Simulation summary

compound, space group, system, theory, remark, result, measured
Ru2SiP, P4/mmm, -, PBEsol, -, ρλ perpendicular to the c-axis 8.529 10⁻¹⁶ Ω m²; ρ0λ along c 11.12 10⁻¹⁶ Ω m²; VRH Poisson's ratio 0.289; longitudinal sound speed in the polycrystalline material 7.165 km s⁻¹; vt (polycrystal) 3.901 km s⁻¹; θD from elastic constants 559.6 K, -
Ba3CaTe4, Cmmm, -1% biaxial strain in the (001) plane, LDA, -, strain energy Es 1.796 meV/atom; mean biaxial stress (tension positive) -0.713 GPa, -
Sn2GeSi, "P-4m2, tetragonal", -, GFN1-xTB (tight binding), -, minimum optical phonon frequency ω_min at the Γ point (imaginary modes negative) 19.29 1/cm, -
Ca4PbTe5, "I4/mmm, tetragonal", pressure: 1 GPa, r2SCAN, -, static relative permittivity 23.0, -
Bi2WO6, "Aea2, orthorhombic", "ε_[010] = -2.25%, uniaxial", HSE06, -, theoretical direct band gap 3.282 eV, -
K2PbGeBr6, "R3, rhombohedral", -, LDA, doubtful: it relaxed to a cell whose proportions differ from the given one's by over 8%, elastic tensor component C13 22.29 GPa; elastic tensor component C33 24.43 GPa; elastic tensor component C44 9.00 GPa; VRH Poisson's ratio 0.385; longitudinal sound speed in the polycrystalline material 2.835 km s⁻¹; vt (polycrystal) 1.227 km s⁻¹, -
CrCo3, "Pm-3m, cubic", -, PET-OMat-S (machine-learned potential), without LO-TO splitting, highest phonon wavenumber at q = 0 (without LO–TO splitting) 243 1/cm, -
SrS2, "I4/mcm, tetragonal", -, HSE06, -, theoretical band gap 2.37 eV, "SrS2 (C2/c): band gap 2.47 eV (nanostructure, diffuse reflectance)"